{"compound": "TaMoN2 (10-10) surface", "space_group": "P-3m1, trigonal", "system": "7.4 Å thick film", "method": "SevenNet-0 (machine-learned potential)", "surface energy σ [J/m^2]": 1.21}
{"compound": "ordered W0.75Mo0.25 (010) surface", "space_group": "Cmmm, orthorhombic", "system": "4.5 Å thick film", "method": "r2SCAN+SOC", "E_vac − EF [eV]": 4.61}
{"compound": "CoCdAs", "space_group": "P4/nmm, tetragonal", "system": "neutral As-site vacancy, vs. pure elements, 24 atoms/cell", "method": "MACE-MPA-0 (machine-learned potential)", "E_form [eV]": 1.26}
{"compound": "MoGeSi", "space_group": "Pnma, orthorhombic", "method": "MACE-MPA-0 (machine-learned potential)", "atomic volume [A^3/atom]": 15.0}
{"compound": "YScInAlN4", "space_group": "Pm, monoclinic", "method": "vdW-DF", "remark": "doubtful: it includes the strain energy of another functional's geometry", "excess enthalpy over a mechanical mixture of R3m YSc2AlN4 and R3m YIn2AlN4 [meV/atom]": 24.71}
{"compound": "anatase HfO2 (001) surface", "system": "5.3 Å thick film", "method": "PW91", "remark": "doubtful: it includes the strain energy of another functional's geometry", "surface energy σ [J/m^2]": 1.27}
{"compound": "BPSO3", "space_group": "P1, triclinic", "method": "PBEsol", "compression modulus [GPa]": 54}
{"compound": "SrBiTe2F", "system": "neutral Te-on-Bi antisite defect in a sheet, 20-atom supercell", "method": "HSE06", "calculated energy gap between occupied and unoccupied states [eV]": 0.000}
{"compound": "α-GeSe", "space_group": "Pnma, orthorhombic", "system": "nanosheet, layer count 4", "method": "PBEsol", "calculated VBM–CBM gap [eV]": 0.82, "observed": "GeSe (Pnma): band gap = 1.26 eV (nanostructure, 4 layers, diffuse reflectance)"}
{"compound": "Pb3SSe2 (001) surface", "space_group": "Immm, orthorhombic", "system": "6.4 Å thick film", "method": "r2SCAN", "surface energy σ [J/m^2]": 0.58}
{"compound": "Co2NiCu2 (001) surface", "space_group": "Immm, orthorhombic", "system": "18.6 Å thick film", "method": "PBEsol", "net spin moment [μB/atom]": 0.76}
{"compound": "Ba2NaOsO6", "space_group": "Fm-3m, cubic", "system": "Ba-site Rb, 1 out of 8", "method": "r2SCAN", "remark": "doubtful", "density of states within about 0.4 eV of the Fermi energy [states/eV per atom]": 0.302, "near-EF spin polarization [%]": 70.25, "total spin magnetic moment of the cell [μB]": 2.907}
{"compound": "W3Mo4", "space_group": "R3m, rhombohedral", "system": "W-site Cr (next to 4 Mo and 4 W), 1 out of 12", "method": "SevenNet-l3i5 (machine-learned potential)", "substitution energy E_sub [eV]": 0.24}
{"compound": "NiFe", "space_group": "R-3m", "system": "(10-10) surface, 4.3 Å film", "method": "PBE", "remark": "doubtful: it includes the strain energy of another functional's geometry", "surface energy σ [J/m^2]": 2.61}
{"compound": "wurtzite ZnSe (10-10) surface", "system": "7.0 Å thick film", "method": "HSE06@PBE", "calculated VBM–CBM gap [eV]": 2.75, "observed": "bulk ZnSe (wurtzite, P63mc): band gap = 2.8 eV (300 K, direct)"}
{"compound": "CuInTe2 (110) surface", "space_group": "I-42d, tetragonal", "system": "4.5 Å thick film", "method": "PBEsol", "ionization potential (IP) [eV]": 4.88}